Task: estimate the DFT-PBEsol result for LaMnO3 (#221).
Answer: net magnetic moment 0.7 μB per atom

Task: estimate the SevenNet-0 (machine-learned potential) result for NaCl-type SnS.
Answer: volume 25 Å³ per atom
As measured, it has a volume of 24.39 Å³/atom (diffraction).

Task: estimate the DFT (LDA) result for a 2D form of Bi2S3 (uniaxial Δa/a_0 = +1.5%, with a the shortest lattice vector).
Answer: ionization potential 6.5 eV

Task: estimate the DFT-PBEsol result for L12 PdPt3.
Answer: lowest optical phonon at the zone centre (negative if imaginary) 127.6 cm⁻¹

Q: What does DFT-PBE give for MgFeCr4O8 (Imm2) (+0.75% uniaxial strain along [100])?
A: The lattice constant a is 6.016 Å, the lattice constant b is 5.983 Å, the lattice constant c is 8.230 Å, the density is 4.666 g/cm³, the mean distance to the nearest neighbour is 1.988 Å and the shortest distance from Fe to its first shell of neighbours is 1.974 Å.

Task: estimate the DFT-PBE result for Ta2AsP (#44) (uniaxial [010] strain of +1%).
Answer: density of states within about 0.2 eV of the Fermi level 0.141 states/eV per atom, energy relative to the unstrained cell 0.995 meV/atom and uniaxial stress, positive in tension 2.006 GPa

Task: estimate the PET-MAD-S 1.6 (machine-learned potential) result for Cu3Au-type PaIr3 (under biaxial strain of -2.4% in the (001) plane).
Answer: energy relative to the unstrained cell 24.97 meV/atom and mean in-plane stress, positive in tension -10.45 GPa

Q: What does DFT-PBE give for W2MoO9 (P-3m1) (+0.8% uniaxial strain along [0001])?
A: The calculated smallest direct gap is 0.466 eV.